Simulation summary

| compound | symmetry | case | theory | remark | result | experiment |
|---|---|---|---|---|---|---|
| La2Au6Si | P-3m1 | - | HSE06 hybrid DFT | - | volume 21.4 Å³/atom | - |
| C₆H₆N₂O₂Te | P-1, No. 2 | at 2 GPa | mBEEF | doubtful | hole mass (harmonic mean over directions) 1.956 m_e | - |
| Y₂TeO₆ | I-42m, No. 121 | - | rMS-RPBEl | - | volume 14.8 Å³/atom | Y2TeO6 (P212121): volume = 13.08 Å³/atom (293 K, diffraction) |
| strontium vanadium oxide (SrV₁₀O₁₅) | Cmce, No. 64 | - | r2SCAN meta-GGA | doubtful | volume 10.2 Å³/atom | volume = 10.29 Å³/atom (diffraction) |
| rhenium gallium carbide (Re₂GaC) | C2/m, No. 12 | - | r2SCAN-L | - | density of states within about 0.2 eV of the Fermi level 0.547 states/eV per atom | - |
| carbon diselenide | Cmce, No. 64 | - | mTASK | - | hole mass (harmonic mean over directions) 1.409 m_e | - |
| MgLi₂SiS₄ | I-42m, No. 121 | - | HSEsol | - | calculated band gap 4.18 eV | - |
| intermetallic FeCo₄Ga₃ | R-3m, No. 166 | (0001)-plane biaxial strain: -3%, cell clamped out of plane | GGA-PBEsol | - | net magnetic moment 0.63 μB/atom | - |